formula, space group, system, experimental value, method, calculated energy band gap [eV]
S2Se4Zr3, #164, -, -, rVV10, 0.26
S6Sn2V, #148, -, -, DFT (LDA), 0.00
post-perovskite MgGeO3, Cmcm, "+1% biaxial strain in the (100) plane, other dimensions held", "unstrained MgGeO3 (Pbca): optical gap 5.68 eV (polycrystal, 295 K, diffuse reflectance)", HSE12, 5.10
AlInO3, #160, -, -, MVS, 3.26
HfWMo2S8, C2, -, -, hybrid DFT (HSE06), 0.17
Br4InRb2Tl, #10, -, -, hybrid DFT (HSE06), 3.50
BaCoO8S2, #12, -, -, hybrid DFT (HSE06), 4.85
AuSbSe2, #166, -, -, hybrid DFT (HSE06), 0.59
F6LaRh, #148, -, -, DFT-PBEsol, 1.92
CaCuRuSi2, #119, -, -, hybrid DFT (HSE06), 0.00
Mg2HfZrCu4, P4/mmm, -, -, SCAN+rVV10, 0.00
ZnAl4P4S, R3m, -, -, DD-PBE0, 2.41